First-principles data

Compound; Symmetry; Case; Theory; Remark; Result; experimental value
CoIrScTi; F4̄3m, cubic; -; PBEsol+DMFT; -; "maximum PM-phase persistent d-shell moment 0.626 Bohr magnetons; maximum equal-time d-shell moment 1.593 Bohr magnetons"; -
Mo₃Pd₁₃; Amm2, orthorhombic; -; r2SCAN+rVV10; -; electronic DOS in a window of about ±0.4 eV centered on the Fermi energy 0.836 states/eV per atom; -
AsBiCd₂Cs₂; P4mm, tetragonal; -; r2SCAN meta-GGA; -; "lattice parameter a 4.874 Å; c-axis lattice parameter 8.960 Å"; -
CInNbV; P3̄m1, trigonal; -; optB88-vdW; -; electronic DOS in a window of about ±0.4 eV centered on the Fermi energy 0.602 states/eV per atom; -
BeCdO₂(110) surface; I4̄2d, tetragonal; 9.8 Å thick film; DFT-LDA; -; theoretical band gap 1.64 eV; -
CaScSe₂; -; (100) slab, parent-cubic {110} orientation, with a thickness of about 8 Å; DFT-LDA; -; theoretical band gap 0.00 eV; -
NiPd₂Sc₃; P4/mmm, tetragonal; -; vdW-DF3-opt1; -; electronic DOS in a window of about ±0.4 eV centered on the Fermi energy 0.712 states/eV per atom; -
Ba₂IrMnO₆; Fm3̄m, cubic; neutral vacant Ir site (Va(Ir)), 40-atom simulation cell, with respect to the elemental phases; r2SCAN-L; doubtful: it includes the strain energy of another functional's geometry; formation energy E_f 1.97 eV; -
CrGaRuV; F4̄3m, cubic; -; WC; doubtful; magnetic moment 0.48 μB/atom; -
Ga7PSb6; P1; neutral Sb vacancy (site 1 of 6), 28-atom cell, from the pure elements; mBEEF; doubtful: it includes the strain energy of another functional's geometry; formation energy E_f 3.17 eV; -
rutile GeO2; P42/mnm; Co substituting for Ge, 1 in 16; PBEsol+U+SOC; -; "net spin magnetic moment per cell 2.995 Bohr magnetons; max. atomic spin moment m_s 2.496 Bohr magnetons; largest absolute orbital contribution to an atom's magnetic moment 0.112 Bohr magnetons"; -
Nb2W2Mo; Fmm2; (110) surface, 6.5 Å film; r2SCAN meta-GGA; -; "mean nearest-neighbour distance 2.640 Å; geometric slab thickness excluding atomic radii 5.035 Å; minimum interatomic distance 2.588 Å"; -
C₂PSnTi₄(112̄0) surface; P6̄m2, hexagonal; 4.7 Å thick film; HSE06 hybrid DFT; -; electronic DOS in a window of about ±0.2 eV centered on the Fermi energy 0.401 states/eV per atom; -
N₂PU₂; I4/mmm, tetragonal; -; DFT (PBEsol); -; "elastic constant C44 -18.01 GPa; max. atomic spin moment m_s 1.071 Bohr magnetons"; N2PU2 (P-3m1): ordered moment 1.7 μB (for U, at 4 K, by neutron diffraction)
AgY₄Zn(110) surface; P4/mmm, tetragonal; 12.5 Å thick film; optB86b-vdW; doubtful: it includes the strain energy of another functional's geometry; specific surface energy 1.09 J/m²; -
MgZn3O4; P21/m; (010) surface, 6.0 Å film; r2SCAN meta-GGA; -; specific surface energy 1.83 J/m²; -
Cu₂NiSi; I4̄m2, tetragonal; -; r2SCAN+rVV10; -; electronic DOS in a window of about ±0.4 eV centered on the Fermi energy 0.406 states/eV per atom; -
Ag₂As₂Ga₄S₃Se; C2, monoclinic; -; PET-OMat-S (machine-learned potential); -; V/N 23.4 Å3/atom; -
S₃Sc₆Se₂Te; C2, monoclinic; -; r2SCAN meta-GGA; -; "electronic DOS in a window of about ±0.4 eV centered on the Fermi energy 0.444 states/eV per atom; Sc₃SeS₂–Sc₃SeTe₂ mixing energy (Immm endmembers as reference) 9.574 meV atom⁻¹"; -
AlCoHfIr(110) surface; F4̄3m, cubic; 8.7 Å thick film; HSE06 hybrid DFT; -; "electronic DOS in a window of about ±0.2 eV centered on the Fermi energy 0.268 states/eV per atom; spin polarization near E_F 50.42 %; max. atomic spin moment m_s 1.634 Bohr magnetons"; -
Bi₂OS₂; Cmme, orthorhombic; Te dopant on a S site (Te(S)) (4-fold site), 1 in every 12 substituted; HSE06+D3(BJ); -; "theoretical maximum bandgap in the neighbourhood of the Fermi energy 1.056 eV; theoretical energy of the lowest unoccupied state relative to the highest occupied state 1.056 eV"; Bi2OS2 (P4/nmm): optical gap 0.99 eV (from a Tauc plot that assumes a direct transition, at an unstated temperature, by diffuse reflectance, on a powder)
Rb2TiCl4Br2; I4/mmm; (100) surface, 10.7 Å film; HSE06 hybrid DFT; -; theoretical band gap 3.18 eV; -
As₂GaIn; Amm2, orthorhombic; Se dopant on an As site (Se(As)) (next to 1 As and 5 In), 1 in every 24 substituted; DFT (PBEsol); -; "lattice parameter a 16.73 Å; length of lattice vector b 5.492 Å; c-axis lattice parameter 5.552 Å; mean distance between the dopant and its 6 nearest neighbours 2.817 Å; relative change in mean atomic volume 0.797 %"; -
Be₃CdS₄; P4̄3m, cubic; -; HSE06 hybrid DFT; -; theoretical band gap 4.17 eV; -
Mg₃S₇SeZn₅; P3m1, trigonal; neutral Mg antisite on the Zn site (Mg(Zn)) (site 1 of 5), 48 atoms per supercell; r2SCAN meta-GGA; -; "average outward movement of the atoms coordinating the defect site 0.076 Å; largest displacement of a host atom 0.077 Å"; -
AuBaRhSr₃; Pmm2, orthorhombic; -; r2SCAN meta-GGA; -; electronic DOS in a window of about ±0.4 eV centered on the Fermi energy 0.476 states/eV per atom; -
O₆Ta₃W; R3, rhombohedral; Nb dopant on a Ta site (Nb(Ta)) (site 3 of 3), 1 in every 12 substituted; DFT (PBEsol); doubtful: the cells may differ in a second way, such as a distortion that only some of them made, so their differences needn't come from the stated change; electronic DOS in a window of about ±0.4 eV centered on the Fermi energy 0.520 states/eV per atom; -
Co₂Mn₃Ni₄Pt₃; P4mm, tetragonal; -; HSE06 hybrid DFT; -; "electronic DOS in a window of about ±0.4 eV centered on the Fermi energy 0.382 states/eV per atom; spin polarization near E_F -26.72 %; max. atomic spin moment m_s 4.226 Bohr magnetons"; -
MgS₃Sr₂(101̄0) surface; P3̄m1, trigonal; 3.5 Å thick film; HISS; -; electron affinity (EA) 2.51 eV; -
BaCuGeSr(112̄0) surface; R3m, rhombohedral; 6.5 Å thick film; HSE06 hybrid DFT; doubtful: it includes the strain energy of another functional's geometry; specific surface energy 0.57 J/m²; -
CoNi2Cu; R-3m; (11-20) surface, 6.2 Å film; r2SCAN meta-GGA; -; specific surface energy 2.33 J/m²; -
VRuRhZn; F-43m; (110) surface, 4.2 Å film; DFT (PBEsol); -; specific surface energy 2.33 J/m²; -